With MACE-MPA-0 (machine-learned potential), we obtain for FePd3 (#139) an atomic volume of 15 A^3/atom.
With DFT (PBEsol), we obtain for a 2D sheet of GaTlSe2 (remark: doubtful) an EA of 4.4 eV.
Calculations on SnTi2SiO8 (#47) (under 16 GPa pressure) with DFT (PBE) yield a computed minimum vertical band gap of 1.404 eV.
Calculations on InGa3Te2Se2 (P3m1) with r2SCAN+D3(BJ) (remark: doubtful: the gap is so narrow that the bands may be inverted) yield a hole effective mass mh* harmonically averaged over directions of 0.132 m0.
Calculations on Hf3Zr (Pmm2) (-1.2% biaxial strain in the (010) plane) with PET-OMat-S (machine-learned potential) yield an atomic volume of 22 A^3/atom.
Calculations on Ga2MgS2Se2 (#5) (biaxially strained by +2.25% in the (001) plane) with DFT (PBEsol) (remark: doubtful) yield an elastic strain energy of 5.397 meV per atom.
Calculations on Ni2Co2SiGe (#156) (under 2.5 GPa pressure) with r2SCAN meta-GGA yield a DOS within ~0.2 eV of EF of 0.504 states/eV per atom, a spin polarisation near the Fermi level of -5.30 % and a highest spin moment of any atom of 1.062 μB.
With rSCAN, we obtain for a 2D sheet of BiSbSeTe2 (remark: doubtful) an E_vac − E_VBM of 5.2 eV.
Calculations on Ni2Pt2GeSi3 (#6) (+1% [010] uniaxial strain) with DFT (PBEsol) yield a largest Ge–ligand distance in the first coordination shell of 2.828 angstrom and a strain averaged over the two transverse directions of -0.374 %.
Calculations on CoTiGe (#189) (biaxially strained by +1.6% in the (0001) plane, cell otherwise fixed) with DFT (PBEsol) yield a computed band gap Eg of 0.0 eV.
Calculations on Sn2Pd2CuAg3 (#38) with r2SCAN meta-GGA (remark: doubtful) yield a DOS within ~0.2 eV of EF of 0.324 states/eV per atom.
As measured, unstrained SrF2 (fluorite, Fm-3m) has a highest zone-centre phonon of 383 cm⁻¹ (300 K). Calculations on fluorite-type SrF2 (biaxially strained by -2.25% in the (001) plane) with DFT (PBEsol) (remark: without LO-TO splitting) yield a highest optical phonon frequency at Γ of 306 1/cm.
With DFT (PBE), we obtain for Cs2SiCl3I3 (#160) an atomic volume of 41 A^3/atom.
With rSCAN, we obtain for Zr2CN (R-3m) a DOS within ~0.2 eV of EF of 0.252 states/eV per atom.
Calculations on ZnCdS2 (#160) with DFT (PBEsol) yield an atomic volume of 22 A^3/atom.
Measurements on unstrained BiSBr (Pnma) find a volume of 26.00 Å³/atom (diffraction). With PBE+D3, we obtain for demicheleite-(Br) (BiSBr) (Pnma) (+1.5% biaxial strain in the (100) plane) an atomic volume of 28 A^3/atom.
With DFT (PBE), we obtain for Ni6RhMg4P6 (#229) a cell length a of 7.640 angstrom.
Calculations on hcp Ti (+0.5% [1-100] uniaxial strain) with MEAM (force field) yield a lowest Γ-point phonon frequency excluding acoustic modes (imaginary reported as negative) of 170.5 1/cm.
Calculations on SnGeSi2O8 (#71) (-2% [100] uniaxial strain) with LAK yield an average electron effective mass of 0.35 m0.
With DFT (PBEsol), we obtain for CoCu (P63/mmc) an enthalpy of formation of 0.1 eV atom⁻¹.
With PBE+D3(BJ), we obtain for W3S5Se (#8) (biaxially strained by +3% in the (001) plane, cell otherwise fixed) a lowest Γ-point phonon frequency excluding acoustic modes (imaginary reported as negative) of 122.2 1/cm.
With DFT (PBEsol), we obtain for Nb4TaVC2N4 (Cm) a DOS within ~0.4 eV of EF of 0.470 states/eV per atom.
Calculations on rutile-type NiF2 with HSE06 hybrid DFT yield a net magnetic moment μ of 0.0 μ_B/atom.
Calculations on NbSn2ScO6 (#123) with DFT (PBE) yield an average electron effective mass of 0.43 m0.